Relaxed structures from a DFT study of vanadium (V, which isn't a vacancy) on Nb's site in Nb2O5 (C2/c)

They can include metastable forms and reference structures, such as a clean host or a free molecule. Learned potentials proposed many of the starting structures, and made any amorphous part.

A periodic cell (Nb19O50V, charge +4), relaxed in HSE06 with forces of up to 0.33 eV/Å left:
70
Lattice="6.3972 -7.3394 0.0298 -7.8231 -2.4465 5.3619 -4.9713 -7.3394 -5.4214" pbc="T T T"
Nb -0.868 -13.372 -4.084
Nb -3.512 -10.908 -4.053
O -4.955 -6.571 -3.747
O -1.704 -14.961 -3.39
O -1.72 -10.082 -3.404
O -4.251 -9.508 -2.853
O -0.723 -12.459 -2.583
O -7.106 -10.034 -2.61
O -0.868 -7.538 -2.637
O -4.364 -5.958 -2.597
O -3.206 -11.839 -2.022
O 3.115 -9.526 -2.049
O -3.468 -6.905 -2.048
O -6.024 -12.77 -1.362
Nb -1.403 -10.91 -1.373
O 0.434 -10.382 -1.402
Nb -7.865 -8.506 -1.424
O -6.067 -7.878 -1.363
Nb 2.199 -6.103 -1.357
Nb -1.363 -6.037 -1.396
Nb -4.211 -13.257 -1.33
O 0.384 -5.415 -1.34
Nb -4.405 -8.743 -1.232
Nb 2.204 -10.801 -0.913
O -2.498 -4.541 -0.76
O -2.474 -14.317 -0.712
O -8.849 -11.893 -0.725
O -2.452 -9.428 -0.737
O 3.981 -7.018 -0.679
O -4.924 -15.03 -0.206
O -5.015 -10.168 -0.165
O 1.468 -7.557 -0.105
O -4.94 -5.167 -0.149
O 1.468 -2.675 -0.147
O -1.505 -7.054 0.042
O -7.773 -14.451 0.061
O -1.47 -11.929 0.109
O -7.877 -9.519 0.061
O -1.483 -2.221 0.096
O -10.347 -10.039 0.538
O -3.993 -12.602 0.645
O -3.983 -7.725 0.638
O 2.495 -5.198 0.734
O -3.995 -2.725 0.701
V -11.012 -8.568 1.054
Nb -8.482 -6.101 1.233
Nb -8.493 -11.032 1.263
O -0.377 -9.202 1.313
Nb -2.184 -8.591 1.309
O -6.744 -6.797 1.307
Nb -4.927 -6.175 1.329
O -6.752 -11.706 1.374
Nb -4.946 -11.11 1.44
O -0.291 -4.37 1.382
Nb -2.038 -3.729 1.38
Nb 1.322 -8.381 1.472
O -9.696 -7.652 1.891
O -3.187 -10.137 1.988
O -3.144 -5.212 1.977
O -5.671 -9.536 2.534
O -5.657 -4.626 2.492
O 0.712 -6.974 2.58
O -8.585 -5.168 2.742
O -2.174 -7.574 2.764
O -4.665 -2.077 3.308
O -4.649 -7.005 3.357
Nb -5.636 -3.641 3.949
Nb -2.817 -10.981 4.016
Nb -2.855 -6.089 4.014
O -1.064 -10.35 4.058

A periodic cell (Nb19O50V, charge +3, net moment 1 μB), relaxed in HSE06 with forces of up to 0.25 eV/Å left:
70
Lattice="6.3972 -7.3394 0.0298 -7.8231 -2.4465 5.3619 -4.9713 -7.3394 -5.4214" pbc="T T T"
O 1.21 -13.969 -4.149
Nb -0.994 -13.366 -4.092
Nb -3.618 -10.901 -4.045
V -3.109 -6.255 -3.612
O -1.725 -14.991 -3.382
O -1.712 -10.072 -3.377
O 2.281 -12.03 -2.836
O -4.241 -9.445 -2.843
O -0.742 -12.481 -2.58
O -7.153 -10.036 -2.591
O -0.695 -7.581 -2.552
O -3.239 -11.811 -2.105
O 3.181 -9.47 -2.047
O -3.196 -7.002 -2.043
Nb -4.139 -13.281 -1.451
Nb 2.237 -11.04 -1.37
Nb -1.353 -10.853 -1.42
O 0.417 -10.335 -1.362
Nb -7.872 -8.551 -1.408
O -6.06 -7.882 -1.375
Nb 2.221 -6.116 -1.41
O -6.001 -12.915 -1.294
Nb -1.284 -6.078 -1.261
O 0.436 -5.393 -1.308
Nb -4.336 -8.615 -1.245
O -2.606 -14.394 -0.67
O -8.845 -11.851 -0.703
O -2.409 -9.426 -0.716
O 3.955 -6.988 -0.693
O -2.397 -4.576 -0.709
O -4.933 -10.121 -0.191
O -4.898 -5.173 -0.167
O 1.483 -7.587 -0.128
O 1.461 -2.618 -0.117
O -7.933 -14.387 0.086
O -1.481 -11.961 0.053
O -7.871 -9.506 0.095
O -1.446 -2.163 0.103
O -1.392 -7.069 0.192
O -5.875 -15.75 0.404
O -4.008 -12.661 0.623
O -3.928 -7.686 0.63
O -3.928 -2.776 0.65
O -10.37 -9.963 0.744
O 2.388 -5.189 0.734
Nb -8.455 -6.044 1.188
O -6.724 -11.703 1.337
Nb -8.47 -11.032 1.32
O -0.342 -9.254 1.334
Nb 1.432 -8.59 1.337
O -6.73 -6.788 1.272
Nb -4.917 -6.147 1.319
Nb -2.199 -3.669 1.331
Nb -4.908 -11.113 1.354
Nb -2.132 -8.606 1.353
O -0.371 -4.293 1.354
O -3.174 -10.145 1.955
O -9.528 -7.748 1.968
O -3.151 -5.219 2.005
O -5.659 -9.532 2.478
O -5.654 -4.617 2.51
O 0.76 -7.071 2.591
O -8.57 -5.166 2.72
O -2.181 -7.619 2.824
O -4.652 -7.003 3.336
O -4.665 -2.093 3.358
Nb -2.854 -10.98 4.008
O -1.069 -10.356 3.998
Nb -2.866 -6.064 4.031
Nb -5.654 -3.64 3.974

A periodic cell (Nb19O50V, charge +2), relaxed in HSE06 with forces of up to 0.11 eV/Å left:
70
Lattice="6.3972 -7.3394 0.0298 -7.8231 -2.4465 5.3619 -4.9713 -7.3394 -5.4214" pbc="T T T"
V -3.59 -6.214 -4.239
Nb -0.728 -13.494 -4.075
Nb -3.505 -11.015 -4.066
O -5.256 -6.707 -4.057
O -1.731 -15.009 -3.387
O -1.717 -10.105 -3.377
O -3.547 -4.702 -3.01
O -4.224 -9.544 -2.843
O -0.78 -7.507 -2.655
O -0.749 -12.5 -2.599
O -7.153 -10.045 -2.615
O -3.206 -11.897 -2.01
O 3.149 -9.485 -1.985
O -3.234 -7.061 -1.943
O 0.465 -10.46 -1.467
O -6.039 -12.812 -1.355
Nb -1.413 -10.915 -1.445
Nb -7.841 -8.515 -1.423
Nb -4.257 -8.52 -1.38
O -6.066 -7.89 -1.391
O 0.321 -5.479 -1.365
Nb -4.228 -13.353 -1.34
Nb -1.485 -6.169 -1.307
Nb 2.119 -6.062 -1.321
Nb 2.257 -10.899 -1.111
O -2.501 -14.35 -0.651
O -8.868 -11.878 -0.719
O -2.397 -9.471 -0.724
O 3.959 -7.021 -0.653
O -2.423 -4.582 -0.624
O -5.011 -15.08 -0.161
O -4.921 -5.241 -0.193
O -4.941 -10.053 -0.134
O 1.446 -7.594 -0.087
O 1.461 -2.707 -0.125
O -7.866 -14.403 0.088
O -1.417 -11.896 0.124
O -7.888 -9.51 0.064
O -1.466 -2.211 0.134
O -1.445 -7.103 0.18
O -3.974 -12.563 0.624
O -10.43 -10.051 0.645
O -3.984 -2.81 0.599
O -3.955 -7.715 0.694
O 2.461 -5.226 0.699
Nb -8.487 -5.963 1.181
O -6.787 -11.658 1.324
Nb -8.547 -11.002 1.253
Nb -4.98 -11.012 1.346
O -6.788 -6.792 1.296
Nb -4.954 -6.181 1.322
O -0.362 -9.245 1.352
Nb -2.185 -8.626 1.376
Nb 1.377 -8.515 1.428
O -0.317 -4.382 1.395
Nb -2.078 -3.749 1.364
O -3.176 -10.15 2.012
O -3.167 -5.235 1.998
O -10.009 -7.532 2.107
O -5.664 -4.635 2.519
O -5.658 -9.54 2.577
O 0.734 -7.062 2.604
O -2.182 -7.623 2.836
O -8.591 -5.159 2.754
O -4.673 -2.116 3.335
O -4.678 -7.006 3.37
O -1.081 -10.361 4.033
Nb -2.89 -6.086 4.028
Nb -5.668 -3.641 3.988
Nb -2.863 -10.974 4.056

A periodic cell (Nb19O50V), relaxed in HSE06 with forces of up to 0.17 eV/Å left:
70
Lattice="6.3972 -7.3394 0.0298 -7.8231 -2.4465 5.3619 -4.9713 -7.3394 -5.4214" pbc="T T T"
Nb -0.662 -13.501 -4.072
Nb -3.527 -11.04 -4.068
O -5.209 -6.721 -4.06
V -3.518 -6.145 -4.091
O -1.704 -15 -3.403
O -1.736 -10.109 -3.394
O 2.224 -12.021 -2.816
O -4.227 -9.54 -2.83
O -0.735 -12.492 -2.611
O -7.146 -10.048 -2.617
O -0.737 -7.601 -2.584
O -3.243 -11.904 -2.048
O 3.159 -9.466 -2.006
O -3.234 -7.016 -2.02
Nb -4.204 -13.388 -1.358
Nb -1.419 -10.969 -1.365
Nb 2.179 -11.02 -1.366
O 0.368 -10.368 -1.36
Nb -7.831 -8.53 -1.407
Nb -4.226 -8.507 -1.38
O -6.046 -7.895 -1.384
Nb -1.465 -6.092 -1.388
O 0.35 -5.456 -1.358
O -6.029 -12.826 -1.35
Nb 2.146 -6.071 -1.316
O -2.475 -14.351 -0.697
O -8.854 -11.882 -0.72
O -2.441 -9.455 -0.702
O 3.969 -7.003 -0.66
O -2.443 -4.555 -0.692
O -4.94 -10.052 -0.136
O 1.465 -7.589 -0.1
O -4.934 -5.167 -0.14
O 1.462 -2.68 -0.107
O -4.952 -15.018 -0.021
O -7.854 -14.416 0.073
O -1.476 -11.984 0.093
O -7.876 -9.513 0.078
O -1.471 -7.073 0.099
O -1.46 -2.178 0.112
O -3.972 -12.584 0.66
O -10.416 -10.023 0.694
O -3.961 -7.676 0.673
O 2.458 -5.216 0.699
O -3.954 -2.776 0.669
O -6.774 -11.661 1.316
Nb -8.565 -11.031 1.299
Nb -4.965 -11.036 1.335
O -0.353 -9.219 1.337
Nb -2.157 -8.597 1.326
O -6.764 -6.785 1.312
Nb -8.58 -6.185 1.304
Nb -4.967 -6.159 1.337
O -0.357 -4.333 1.339
Nb -2.158 -3.706 1.324
Nb 1.45 -8.601 1.364
O -9.585 -7.692 1.95
O -3.161 -10.119 1.989
O -3.163 -5.221 2.004
O -5.645 -9.531 2.575
O 0.747 -7.097 2.625
O -5.665 -4.623 2.56
O -2.176 -7.592 2.797
O -8.582 -5.17 2.769
O -4.667 -6.999 3.368
O -4.668 -2.11 3.363
Nb -2.881 -10.986 4.015
O -1.086 -10.344 4.02
Nb -2.873 -6.072 4.022
Nb -5.686 -3.621 4.024

A periodic cell (Nb19O50V, charge -1, net moment 1 μB), relaxed in HSE06 with forces of up to 0.38 eV/Å left:
70
Lattice="6.3972 -7.3394 0.0298 -7.8231 -2.4465 5.3619 -4.9713 -7.3394 -5.4214" pbc="T T T"
Nb -0.62 -13.535 -4.075
Nb -3.523 -11.056 -4.079
O -5.299 -6.769 -4.06
V -3.486 -6.056 -4.051
O -1.723 -15.025 -3.4
O -1.754 -10.122 -3.402
O 2.18 -11.986 -2.817
O -4.235 -9.535 -2.833
O -0.752 -12.485 -2.602
O -7.134 -10.05 -2.621
O -0.742 -7.602 -2.586
O -3.262 -11.911 -2.038
O 3.156 -9.454 -2.012
O -3.227 -7.002 -2.045
O -6.03 -12.824 -1.352
Nb -1.417 -10.99 -1.397
Nb 2.165 -10.998 -1.359
O 0.363 -10.347 -1.358
Nb -7.818 -8.519 -1.418
Nb -4.216 -8.51 -1.386
O -6.031 -7.886 -1.389
Nb -1.461 -6.091 -1.394
O 0.351 -5.453 -1.364
Nb -4.218 -13.414 -1.345
Nb 2.143 -6.068 -1.313
O -2.449 -14.338 -0.701
O -8.834 -11.907 -0.743
O -2.443 -9.451 -0.718
O 3.96 -7.003 -0.66
O -2.448 -4.554 -0.705
O -4.914 -14.997 -0.059
O -4.937 -10.033 -0.139
O 1.46 -7.596 -0.107
O -4.937 -5.147 -0.137
O 1.445 -2.711 -0.124
O -7.861 -14.425 0.073
O -1.471 -11.967 0.09
O -7.84 -9.5 0.062
O -1.467 -7.068 0.092
O -1.464 -2.182 0.097
O -10.326 -10.141 0.605
O -3.968 -12.57 0.669
O -3.953 -7.657 0.672
O 2.42 -5.218 0.674
O -3.951 -2.775 0.67
O -6.786 -11.637 1.278
Nb -8.642 -10.997 1.27
Nb -5.008 -11.038 1.326
O -0.354 -9.212 1.337
Nb -2.164 -8.605 1.317
O -6.755 -6.768 1.311
Nb -8.572 -6.16 1.297
Nb -4.968 -6.134 1.349
O -0.366 -4.338 1.336
Nb -2.153 -3.707 1.32
Nb 1.454 -8.595 1.369
O -3.159 -10.112 1.992
O -9.531 -7.671 1.954
O -3.148 -5.224 1.997
O -5.646 -9.531 2.576
O 0.742 -7.096 2.617
O -5.634 -4.632 2.589
O -2.171 -7.597 2.788
O -8.572 -5.151 2.77
O -4.661 -7.009 3.361
O -4.66 -2.108 3.359
Nb -2.881 -10.977 4.008
O -1.085 -10.336 4.016
Nb -2.868 -6.083 4.024
Nb -5.685 -3.594 4.065

A periodic cell (Nb19O50V, charge -2, net moment 2 μB), relaxed in HSE06 with forces of up to 0.14 eV/Å left:
70
Lattice="6.3972 -7.3394 0.0298 -7.8231 -2.4465 5.3619 -4.9713 -7.3394 -5.4214" pbc="T T T"
Nb -0.615 -13.536 -4.08
O -5.323 -6.796 -4.068
Nb -3.531 -11.099 -4.034
V -3.476 -6.096 -3.915
O -1.714 -15.036 -3.397
O -1.747 -10.118 -3.405
O 2.153 -11.94 -2.82
O -4.242 -9.531 -2.825
O -0.72 -12.499 -2.597
O -7.125 -10.053 -2.625
O -0.752 -7.587 -2.593
O -3.228 -11.905 -2.034
O 3.149 -9.438 -2.006
O -3.234 -6.998 -2.042
O -6.057 -12.764 -1.391
Nb -1.505 -11.054 -1.407
Nb 2.104 -10.968 -1.351
O 0.323 -10.353 -1.371
Nb -7.821 -8.515 -1.407
Nb -4.22 -8.525 -1.369
O -6.024 -7.888 -1.376
Nb -1.463 -6.072 -1.381
O 0.356 -5.452 -1.352
Nb 2.148 -6.071 -1.313
Nb -4.324 -13.584 -1.249
O -2.378 -14.332 -0.69
O -8.821 -11.919 -0.742
O -2.451 -9.448 -0.701
O 3.961 -7.003 -0.665
O -2.452 -4.559 -0.708
O -4.884 -14.945 -0.179
O -4.941 -10.027 -0.129
O 1.469 -7.615 -0.126
O -4.947 -5.14 -0.132
O 1.454 -2.719 -0.078
O -7.844 -14.424 0.071
O -1.454 -11.957 0.126
O -7.82 -9.512 0.064
O -1.458 -7.067 0.096
O -1.466 -2.183 0.097
O -10.29 -10.173 0.58
O -3.953 -12.552 0.677
O -3.954 -7.646 0.677
O 2.418 -5.234 0.668
O -3.952 -2.774 0.673
O -6.768 -11.655 1.282
Nb -8.642 -11.009 1.278
Nb -5.006 -11.045 1.335
O -0.356 -9.217 1.344
Nb -2.16 -8.61 1.31
O -6.752 -6.772 1.331
Nb -8.569 -6.154 1.301
O -0.378 -4.34 1.327
Nb -2.175 -3.702 1.319
Nb 1.45 -8.565 1.387
Nb -4.97 -6.123 1.358
O -3.152 -10.106 2.001
O -9.52 -7.647 1.975
O -3.153 -5.226 1.995
O -5.65 -9.527 2.569
O 0.767 -7.083 2.564
O -5.631 -4.647 2.61
O -2.161 -7.594 2.781
O -8.564 -5.139 2.776
O -4.661 -7.02 3.359
O -4.657 -2.12 3.366
Nb -2.881 -10.981 4.009
O -1.082 -10.338 4.031
Nb -2.864 -6.08 4.02
Nb -5.686 -3.6 4.097

A periodic cell (Nb19O50V, charge -3, net moment 3 μB), relaxed in HSE06 with forces of up to 0.15 eV/Å left:
70
Lattice="6.3972 -7.3394 0.0298 -7.8231 -2.4465 5.3619 -4.9713 -7.3394 -5.4214" pbc="T T T"
Nb -0.621 -13.531 -4.089
O -5.324 -6.779 -4.073
Nb -3.534 -11.095 -4.026
V -3.468 -6.106 -3.92
O -1.708 -15.035 -3.402
O -1.747 -10.118 -3.401
O 2.167 -11.956 -2.811
O -4.245 -9.535 -2.818
O -0.732 -12.501 -2.6
O -7.122 -10.049 -2.624
O -0.745 -7.597 -2.592
O -3.233 -11.898 -2.044
O 3.154 -9.447 -2.011
O -3.231 -7.014 -2.032
O -6.054 -12.758 -1.387
Nb -1.499 -11.05 -1.407
O 0.321 -10.367 -1.375
Nb -7.825 -8.523 -1.414
Nb -4.228 -8.53 -1.357
O -6.031 -7.884 -1.382
Nb -1.465 -6.075 -1.387
Nb 2.111 -10.983 -1.34
Nb 2.153 -6.073 -1.305
O 0.358 -5.47 -1.348
Nb -4.323 -13.578 -1.246
O -2.389 -14.332 -0.699
O -8.822 -11.913 -0.741
O -2.449 -9.451 -0.699
O 3.963 -6.997 -0.658
O -2.459 -4.55 -0.696
O -4.89 -14.939 -0.18
O -4.941 -10.029 -0.125
O 1.464 -7.616 -0.123
O -4.949 -5.14 -0.131
O 1.458 -2.711 -0.08
O -7.852 -14.417 0.068
O -1.457 -11.959 0.126
O -7.82 -9.508 0.068
O -1.463 -7.063 0.102
O -1.468 -2.174 0.097
O -10.292 -10.159 0.589
O -3.952 -12.555 0.672
O -3.957 -7.657 0.671
O 2.419 -5.226 0.673
O -3.957 -2.78 0.671
O -6.776 -11.65 1.288
Nb -8.634 -11.013 1.276
Nb -5 -11.043 1.348
O -0.357 -9.21 1.338
Nb -2.159 -8.601 1.302
O -6.757 -6.769 1.332
Nb -8.561 -6.161 1.298
O -0.373 -4.339 1.319
Nb -2.172 -3.688 1.305
Nb 1.449 -8.564 1.393
Nb -4.965 -6.124 1.37
O -3.169 -10.109 1.999
O -9.514 -7.658 1.969
O -3.152 -5.215 1.997
O -5.649 -9.531 2.567
O 0.761 -7.087 2.572
O -5.636 -4.648 2.608
O -2.164 -7.586 2.784
O -8.565 -5.149 2.783
O -4.647 -7.01 3.352
O -4.643 -2.113 3.368
Nb -2.885 -10.982 3.991
O -1.074 -10.347 4.021
Nb -2.862 -6.078 4.007
Nb -5.688 -3.605 4.101

A periodic cell (Nb19O50V, charge +1, net moment 1 μB), relaxed in HSE06 with forces of up to 0.11 eV/Å left:
70
Lattice="6.3972 -7.3394 0.0298 -7.8231 -2.4465 5.3619 -4.9713 -7.3394 -5.4214" pbc="T T T"
V -3.585 -6.161 -4.156
Nb -0.708 -13.491 -4.068
Nb -3.545 -11.033 -4.062
O -5.251 -6.724 -4.071
O -1.72 -15.008 -3.391
O -1.725 -10.095 -3.376
O 2.374 -12.049 -2.843
O -4.224 -9.538 -2.832
O -0.74 -12.489 -2.599
O -7.155 -10.045 -2.608
O -0.759 -7.534 -2.624
O -3.23 -11.898 -2.037
O 3.158 -9.487 -1.992
O -3.225 -7.042 -1.941
Nb -4.216 -13.381 -1.372
O -6.042 -12.82 -1.353
Nb 2.219 -11.036 -1.359
Nb -1.401 -10.899 -1.438
O 0.4 -10.384 -1.404
Nb -7.842 -8.519 -1.416
Nb -4.244 -8.515 -1.37
O -6.061 -7.892 -1.384
Nb -1.466 -6.145 -1.311
Nb 2.131 -6.069 -1.314
O 0.341 -5.469 -1.348
O -2.487 -14.341 -0.677
O -8.864 -11.869 -0.704
O -2.412 -9.455 -0.708
O -2.425 -4.578 -0.672
O 3.964 -7.012 -0.648
O -4.922 -5.189 -0.15
O -5.016 -15.036 -0.08
O -4.934 -10.052 -0.131
O 1.462 -7.599 -0.095
O 1.46 -2.68 -0.102
O -7.863 -14.403 0.093
O -1.423 -11.916 0.104
O -7.891 -9.501 0.079
O -1.456 -2.192 0.125
O -1.431 -7.091 0.178
O -3.952 -2.8 0.64
O -3.975 -12.58 0.653
O -10.442 -10.003 0.681
O -3.947 -7.694 0.691
O 2.453 -5.218 0.706
Nb -8.464 -5.993 1.188
O -6.786 -11.652 1.33
Nb -8.552 -11.009 1.269
Nb -4.965 -11.03 1.343
O -6.759 -6.795 1.304
Nb -4.932 -6.167 1.34
Nb -2.158 -3.704 1.336
O -0.351 -9.244 1.353
Nb -2.155 -8.618 1.371
Nb 1.445 -8.616 1.363
O -0.36 -4.341 1.354
O -9.655 -7.698 1.941
O -3.169 -10.143 2.002
O -3.169 -5.232 2.01
O -5.647 -9.539 2.581
O 0.751 -7.094 2.617
O -5.67 -4.631 2.552
O -2.18 -7.617 2.835
O -8.589 -5.174 2.754
O -4.671 -7.002 3.379
O -4.671 -2.114 3.357
Nb -2.888 -10.979 4.041
O -1.096 -10.355 4.015
Nb -2.88 -6.074 4.039
Nb -5.691 -3.627 4.012

A periodic cell (Nb19O50V, charge -4), relaxed in HSE06 with forces of up to 0.25 eV/Å left:
70
Lattice="6.3972 -7.3394 0.0298 -7.8231 -2.4465 5.3619 -4.9713 -7.3394 -5.4214" pbc="T T T"
Nb -0.609 -13.539 -4.099
O -5.31 -6.783 -4.082
Nb -3.526 -11.09 -4.033
V -3.463 -6.073 -3.951
O -1.699 -15.023 -3.403
O -1.73 -10.125 -3.399
O 2.18 -11.972 -2.825
O -4.226 -9.54 -2.826
O -0.719 -12.498 -2.601
O -7.107 -10.037 -2.637
O -0.747 -7.593 -2.594
O -3.233 -7.01 -2.054
O -3.238 -11.921 -2.03
O 3.159 -9.458 -2.012
O -6.041 -12.77 -1.392
Nb -1.468 -11.051 -1.41
O 0.33 -10.366 -1.375
Nb -7.813 -8.521 -1.415
Nb -4.216 -8.52 -1.361
O -6.02 -7.88 -1.394
Nb -1.457 -6.069 -1.411
Nb -4.31 -13.545 -1.261
Nb 2.132 -10.995 -1.344
Nb 2.156 -6.092 -1.287
O 0.359 -5.476 -1.336
O -2.379 -14.334 -0.693
O -8.815 -11.912 -0.733
O -2.437 -9.459 -0.713
O 3.975 -6.99 -0.654
O -2.464 -4.554 -0.704
O -4.871 -14.944 -0.142
O -4.935 -10.027 -0.132
O 1.486 -7.607 -0.118
O -4.945 -5.145 -0.136
O 1.461 -2.71 -0.087
O -7.83 -14.411 0.067
O -1.442 -11.962 0.126
O -7.804 -9.509 0.067
O -1.463 -7.066 0.089
O -1.475 -2.187 0.077
O -10.277 -10.143 0.594
O -3.943 -12.55 0.666
O -3.944 -7.656 0.652
O 2.44 -5.225 0.675
O -3.969 -2.781 0.662
O -6.764 -11.641 1.294
Nb -8.625 -11.014 1.27
Nb -4.98 -11.037 1.347
O -0.354 -9.205 1.317
Nb -2.154 -8.583 1.277
O -6.748 -6.765 1.341
Nb -8.537 -6.163 1.29
O -0.356 -4.346 1.316
Nb -2.148 -3.672 1.283
Nb 1.456 -8.586 1.4
Nb -4.939 -6.107 1.384
O -3.186 -10.105 2.005
O -9.515 -7.657 1.968
O -3.145 -5.207 1.987
O -5.652 -9.529 2.571
O 0.758 -7.089 2.582
O -5.625 -4.643 2.608
O -2.146 -7.585 2.775
O -8.544 -5.133 2.771
O -4.619 -2.099 3.35
O -4.621 -7.013 3.352
Nb -2.875 -10.974 3.959
O -1.06 -10.35 4.033
Nb -2.874 -6.091 3.996
Nb -5.674 -3.6 4.111

A periodic cell (Nb19O50V, charge -4, net moment 2 μB), relaxed in HSE06 with forces of up to 0.15 eV/Å left:
70
Lattice="6.3972 -7.3394 0.0298 -7.8231 -2.4465 5.3619 -4.9713 -7.3394 -5.4214" pbc="T T T"
Nb -0.595 -13.522 -4.094
O -5.297 -6.791 -4.058
Nb -3.522 -11.113 -4.017
V -3.457 -6.126 -3.894
O -1.687 -15.007 -3.414
O -1.714 -10.104 -3.403
O 2.166 -11.959 -2.822
O -4.228 -9.533 -2.824
O -0.704 -12.49 -2.604
O -7.114 -10.033 -2.638
O -0.737 -7.586 -2.59
O -3.205 -11.89 -2.041
O 3.14 -9.463 -2.013
O -3.24 -7.01 -2.044
O -6.047 -12.763 -1.408
Nb -1.505 -11.051 -1.407
O 0.328 -10.355 -1.38
Nb -7.842 -8.543 -1.429
Nb -4.238 -8.516 -1.366
O -6.026 -7.889 -1.4
Nb -1.443 -6.049 -1.403
Nb 2.106 -10.975 -1.35
Nb 2.162 -6.109 -1.285
O 0.341 -5.471 -1.331
Nb -4.341 -13.594 -1.232
O -2.377 -14.329 -0.686
O -8.793 -11.895 -0.735
O -2.443 -9.46 -0.715
O 4.003 -6.991 -0.665
O -2.456 -4.548 -0.706
O -4.901 -14.952 -0.186
O -4.939 -10.041 -0.148
O 1.466 -7.614 -0.124
O -4.941 -5.148 -0.135
O 1.473 -2.705 -0.081
O -7.832 -14.414 0.059
O -1.44 -11.962 0.126
O -7.803 -9.499 0.073
O -1.474 -7.069 0.101
O -1.461 -2.186 0.085
O -10.274 -10.14 0.6
O -3.948 -12.558 0.661
O -3.968 -7.666 0.659
O 2.441 -5.233 0.667
O -3.984 -2.777 0.666
O -6.754 -11.645 1.293
Nb -8.61 -11.011 1.279
Nb -4.972 -11.035 1.337
O -0.35 -9.215 1.325
Nb -2.138 -8.572 1.275
Nb -8.526 -6.175 1.285
O -0.334 -4.336 1.306
Nb -2.143 -3.64 1.257
Nb 1.455 -8.575 1.404
O -6.741 -6.771 1.351
Nb -4.917 -6.105 1.387
O -3.166 -10.111 1.979
O -9.521 -7.664 1.965
O -3.162 -5.228 1.988
O -5.632 -9.535 2.563
O 0.773 -7.076 2.567
O -5.64 -4.633 2.605
O -2.135 -7.597 2.778
O -8.563 -5.142 2.754
O -4.618 -6.992 3.349
O -4.62 -2.094 3.366
Nb -2.872 -10.957 3.96
Nb -2.881 -6.08 3.982
O -1.079 -10.359 4.058
Nb -5.681 -3.64 4.133

A periodic cell (Nb19O50V, charge -4, net moment 4 μB), relaxed in HSE06 with forces of up to 0.17 eV/Å left:
70
Lattice="6.3972 -7.3394 0.0298 -7.8231 -2.4465 5.3619 -4.9713 -7.3394 -5.4214" pbc="T T T"
Nb -0.621 -13.55 -4.111
O -5.38 -6.846 -4.078
Nb -3.534 -11.088 -4.027
V -3.475 -6.145 -3.869
O -1.725 -15.038 -3.388
O -1.738 -10.117 -3.425
O 2.142 -11.947 -2.781
O -4.237 -9.515 -2.823
O -0.719 -12.496 -2.605
O -7.119 -10.041 -2.626
O -0.745 -7.594 -2.588
O -3.216 -11.863 -2.066
O 3.139 -9.435 -2.025
O -3.224 -7.021 -1.952
O -6.068 -12.73 -1.404
Nb -1.501 -11.074 -1.425
O 0.312 -10.339 -1.377
Nb -7.825 -8.513 -1.418
O -6.033 -7.882 -1.37
Nb -1.473 -6.07 -1.389
Nb 2.093 -10.965 -1.34
Nb -4.227 -8.533 -1.339
Nb 2.159 -6.082 -1.303
O 0.356 -5.477 -1.335
Nb -4.353 -13.607 -1.233
O -8.809 -11.922 -0.752
O -2.386 -14.333 -0.693
O -2.446 -9.454 -0.699
O 3.935 -6.981 -0.659
O -2.447 -4.551 -0.693
O -4.923 -14.939 -0.235
O -4.941 -10.031 -0.119
O 1.467 -7.625 -0.134
O -4.951 -5.139 -0.124
O 1.449 -2.717 -0.086
O -7.834 -14.416 0.067
O -1.451 -11.963 0.118
O -7.811 -9.514 0.06
O -1.446 -7.058 0.107
O -1.481 -2.187 0.094
O -10.253 -10.209 0.57
O -3.962 -12.556 0.664
O -3.945 -7.661 0.683
O 2.393 -5.223 0.658
O -3.966 -2.768 0.694
O -6.76 -11.668 1.276
Nb -8.631 -11.009 1.273
O -0.364 -9.214 1.335
Nb -2.168 -8.594 1.292
Nb -8.556 -6.168 1.296
O -0.375 -4.331 1.329
Nb -2.166 -3.68 1.302
Nb -5.003 -11.055 1.354
Nb 1.435 -8.556 1.399
O -6.749 -6.767 1.356
Nb -4.966 -6.096 1.388
O -3.158 -10.107 1.999
O -9.48 -7.642 1.995
O -3.137 -5.218 1.988
O 0.762 -7.064 2.54
O -5.649 -9.527 2.559
O -5.623 -4.644 2.6
O -2.149 -7.595 2.781
O -8.555 -5.127 2.774
O -4.641 -7.016 3.359
O -4.645 -2.1 3.361
Nb -2.878 -10.997 3.975
O -1.056 -10.348 4.023
Nb -2.858 -6.077 4.008
Nb -5.685 -3.591 4.116
